Calculated properties

crystal & symmetry & case & experimental value & functional & remark & result \\
\hline
zirconium tantalum silicide (ZrTaSi) & I4/mmm, #139 & (001) slab, 7.3 Å thin film & - & PBEsol & - & computed energy band gap 0.00 eV \\
actinium scandium oxide (AcScO$_{3}$) & Imma, #74 & strontium-for-actinium substitution ($\mathrm{Sr_{Ac}}$), site fraction 1/8 & - & r2SCAN+D3(BJ)-ATM & - & substitution energy E$_{sub}$ 3.85 eV \\
Hf6InGaN & P3m1 & - & - & PBEsol & - & computed energy band gap 0.00 eV \\
SrAl intermetallic & Cmcm, #63 & neutral carbon interstitial ($\mathrm{C_{i}}$), 32-atom supercell & - & r2SCAN & - & density of electronic states g(E) within roughly 0.4 eV on either side of the Fermi level 0.631 states/eV per atom \\
AgAu5Cu10 & Immm & - & - & PET-MAD-S 1.6 (machine-learned potential) & - & mean atomic volume 13.9 Å³ per atom \\
cobalt nickel silicide (Co$_{4}$NiSi$_{5}$) & P4/m, #83 & neutral silicon-on-cobalt antisite defect ($\mathrm{Si_{Co}}$), 30-atom supercell & - & PBEsol & - & density of electronic states g(E) within roughly 0.4 eV on either side of the Fermi level 0.499 states/eV per atom; largest local magnetic moment (spin contribution) 0.000 μB \\
MgCuAs & P63mc & - & MgCuAs (P4/nmm): volume 16.31 Å³/atom (diffraction) & r2SCAN & - & mean atomic volume 16.3 Å³ per atom \\
Mg$_{4}$La$_{2}$PtPd intermetallic & Amm2, #38 & (010) slab, 4.3 Å thin film & - & r2SCAN+D3(BJ)+SOC & doubtful & density of electronic states g(E) within roughly 0.2 eV on either side of the Fermi level 0.552 states/eV per atom \\
TaCo$_{4}$Al$_{3}$ intermetallic & I4/mmm, #139 & (100) slab, 6.1 Å thin film & - & HSE06 & - & computed energy band gap 0.00 eV \\
Nb3Ir & Pm-3n & As substituting for Ir, 1 in 8 & - & r2SCAN+SOC & doubtful: it includes the strain energy of another functional's geometry & substitution energy E$_{sub}$ 0.62 eV \\
MgHgTeSe & Pm, #6 & - & - & WC & - & conduction-band effective mass 0.10 m_e \\
calcium aluminum gallium oxide (Ca$_{4}$AlGa$_{3}$O$_{10}$) & C2, #5 & - & - & r2SCAN & - & computed energy band gap 3.28 eV \\
Sc$_{5}$SbSe$_{4}$ & C2/m, #12 & tellurium-for-selenium substitution ($\mathrm{Te_{Se}}$) (site 1 of 2), site fraction 1/12 & - & OFR2 & - & density of electronic states g(E) within roughly 0.4 eV on either side of the Fermi level 0.588 states/eV per atom \\
Ag$_{3}$Sn intermetallic & - & thin film exposing the (100) face, approximately 9 Å in thickness, {11-20}-oriented in the parent hexagonal frame, gold in place of the outermost silver & - & PBEsol & - & work function Φ 4.67 eV \\
MnAsS$_{4}$ & - & free-standing 2D crystal & - & r2SCAN & - & a 3.398 angstrom; b 5.950 angstrom; thickness t measured between outermost atomic centres 2.720 angstrom \\
In3Ga2AlN6 & R3 & - & - & PBEsol & - & ΔE$_{f}$ -0.35 eV per atom \\